{"formula": "trigonal Mo2S3Se", "sg": "P3m1, trigonal", "xc": "GW (G₀W₀@PBEsol)", "calculated band gap Eg [eV]": 1.01, "experimental value": "Mo2S3Se (alloy, P63/mmc): optical gap = 1.79 eV (1 layer, photoluminescence)"}